CuCNS (P63mc), -0.8% uniaxial strain along [1-100]
functional: PET-OMat-S (machine-learned potential)
volume per atom: 17.5 Å³/atom
experimental value: unstrained CuCNS (Pbca): volume = 16.53 Å³/atom (diffraction)

VFeCoRh (Pmmm, orthorhombic)
functional: PBEsol+SOC
total magnetic moment per atom: 0.30 Bohr magnetons per atom

Co3Ni2Cu2 (C2/m, monoclinic)
functional: r²SCAN
total magnetic moment per atom: 0.98 Bohr magnetons per atom

hcp Co (P63/mmc), -2.4% uniaxial strain along [1-100], other dimensions held
functional: HSE
total magnetic moment per atom: 1.85 Bohr magnetons per atom
experimental value: unstrained Co (P63/mmc): saturation moment per atom = 1.72 μB (single crystal, Magnetization curves down to 2.4 K)

Ta2Mn2Cr3Ru (Pmmm), on the lattice of Mn2V2Cr3Ru
functional: DFT-LDA
D(E) averaged from about 0.2 eV below to about 0.2 eV above EF: 0.910 states/eV per atom
electron spin polarization in an energy window around EF: 28.74 %
maximum local spin moment: 1.806 Bohr magnetons

C16H6N4O4 (P21, monoclinic)
functional: HSE06+D3(BJ)
calculated lowest direct band-gap energy E_dir: 2.158 eV

MnCo2In3 (P4/mmm)
functional: MACE-MPA-0 (machine-learned potential)
volume per atom: 16.1 Å³/atom

NbCo3Ge2 (P63/mmc, hexagonal)
functional: DFT-LDA
total magnetic moment per atom: 0.00 Bohr magnetons per atom

SnPbAs2 (R3m)
functional: rVV10
wavenumber of the lowest-lying optical phonon at the Brillouin zone centre (negative if imaginary): 42.52 cm^-1

FeRh4Zn2Sn (P4/mmm, tetragonal)
functional: PBEsol+DMFT
maximum PM-phase persistent d-shell moment: 3.007 Bohr magnetons
largest instantaneous d-shell moment m_inst: 3.130 Bohr magnetons

C4H7BrINSe2 (Cc, monoclinic)
functional: r²SCAN
E_f: -0.13 eV atom⁻¹

PbMg2ZnSe4 (Pm, monoclinic)
functional: r²SCAN50
calculated lowest direct band-gap energy E_dir: 4.568 eV